DFT results

We ran optB88-vdW on CsCl-type PdIn and found that its density of states within about 0.4 eV of the Fermi level is 0.371 states/eV per atom.
When the Ta2Mn(001) surface (space group I4/mmm, no. 139) (9.7 Å film) is calculated with r2SCAN+rVV10, the work function is 4.5 eV.
We ran BEEF-vdW on the (001) surface of Ta2RuPt (space group C2/m) (14.5 Å film) and found that its work function is 4.5 eV.
When a 2D form of ordered In0.25Ga0.75Se is calculated with PBEsol (remark: doubtful), the ionization potential is 5.9 eV.
When PtPdIn (space group C2/m) is calculated with r²SCAN, the lattice constant a is 8.757 Å, the lattice constant b is 4.129 Å, the lattice constant c is 5.670 Å, the density is 13.88 g/cm³, the mean distance to the nearest neighbour is 2.771 Å and the β of the conventional cell is 103.7 °.
When a neutral Ag-on-Pd antisite (6-fold site) in AgPd2AuO4 (space group P2/m) (24-atom cell, from the pure elements) is calculated with HSE06 (remark: doubtful: it includes the strain energy of another functional's geometry), the formation energy is 2.6 eV.
When a neutral N vacancy (Vac_{N}) (site 4 of 4) in Hf5VC2N4 (space group P3m1, no. 156) (48-atom cell, from the pure elements) is calculated with SevenNet-0 (machine-learned potential), the formation energy is 1.8 eV.
We ran r²SCAN on Ti-site Bi (BiTi) in Ti2GeN (space group P63/mmc, no. 194) (6.25% Bi) and found that its lattice constant a is 3.079 Å, its lattice constant c is 13.03 Å, its mean distance from the doped site to its 3 nearest neighbours is 2.677 Å and its change in volume per atom is 4.839 %.
We ran HSEsol on a (110)-oriented film of SrTcO3 (about 10 Å thick (on the ordered crystal's own axes), with Se for the outermost O) and found that its calculated smallest direct gap is 1.234 eV.
We ran r2SCAN+rVV10 on neutral interstitial Ir (Ir_{i}) in Mg2IrInO6 (space group R3, no. 146) (40-atom cell) (remark: not the ground state) and found that its net spin moment of the cell is 3 μB and its largest spin moment on one atom is 0.697 μB.
We ran PBEsol on Cu2AgIn2Sn (space group P-4m2) and found that its volume is 20 Å³ per atom.
We ran PBEsol on CdBe2HgTe4 (space group I-42m) and found that its calculated band gap is 0.9 eV.
We ran rigid-ion Morse (force field) on SnGe2SiO8 (space group P2/m) and found that its shear modulus (Hill average) is 133.9 GPa, its Young's modulus (Hill average) is 345.0 GPa, its highest zone-centre vibration of the computed cell is 956.8 cm⁻¹, its Poisson's ratio (Hill average) is 0.288, its longitudinal speed of sound in a polycrystal is 8.676 km/s and its transverse speed of sound in a polycrystal is 4.735 km/s.
We ran HSE12s on the ordered Zr0.6Ti0.4N(010) surface (space group Immm, no. 71) (6.7 Å film) and found that its work function is 2.2 eV.
We ran WC on a neutral Hf vacancy (site 4 of 4) in Hf4CN3 (space group C2/m) (48-atom cell, from the pure elements) (remark: doubtful: it includes the strain energy of another functional's geometry) and found that its formation energy is 5.8 eV.
When neutral antisite Mg on the Au sublattice (MgAu) (next to 6 Au, 1 Ga and 7 Mg) in Mg5Au6Ga (space group C2/m, no. 12) (24-atom cell) is calculated with LDA+SOC (remark: doubtful), the density of states within about 0.4 eV of the Fermi level is 0.313 states/eV per atom.
We ran vdW-DF2 on W-site vanadium in Cr2Ti2WC5 (space group R-3m, no. 166) (1 in 4) (remark: doubtful: it includes the strain energy of another functional's geometry) and found that its substitution energy is -1.3 eV.
We ran r²SCAN on HfPtZn (space group P-62m, no. 189) and found that its formation energy is -0.9 eV per atom.
We ran r²SCAN on Hf2Zr2PtAu3 (space group I4mm, no. 107) and found that its density of states within about 0.4 eV of the Fermi level is 0.535 states/eV per atom, its shear modulus (Hill average) is 64.46 GPa, its Young's modulus (Hill average) is 168.9 GPa, its energy of mixing from HfZrAu2 and HfZrPt2 in the P4mm structure is -1.377 meV/atom, its Poisson's ratio (Hill average) is 0.310 and its longitudinal speed of sound in a polycrystal is 4.057 km/s.
We ran r²SCAN on Te-site Br (BrTe) (site 1 of 2) in Cu2CdGeSTe3 (space group Cm, no. 8) (1 in 12) and found that its lattice constant a is 8.550 Å, its lattice constant b is 8.508 Å, its lattice constant c is 7.098 Å, its mean distance from the doped site to its 4 nearest neighbours is 2.821 Å and its change in volume per atom is 0.671 %.
When VPd3 (space group P63/mmc) is calculated with MEAM (force field), the volume is 14 Å³ per atom. Experiment gives VPd3 (I4/mmm) a volume of 14.34 Å³/atom (diffraction).
When Mg-site Cu (CuMg) in Mg2In9Sn (space group P4/mmm, no. 123) (1 in 4) is calculated with PET-OMAD-S (machine-learned potential), the substitution energy is 0.7 eV.
When the ordered Mg0.2Cd0.8Se0.2Te0.8(010) surface (space group Cm, no. 8) (4.5 Å film) is calculated with HSE06, the surface energy is 0.2 J/m².
We ran HSE06 on Cl-site Br (BrCl) in a sheet of lithium hafnium chloride (Li2HfCl6) (1 in 24) and found that its lattice constant a is 6.391 Å, its height between the outermost atoms is 3.022 Å, its mean distance from the doped site to its 3 nearest neighbours is 2.691 Å and its change in area per atom is 0.458 %.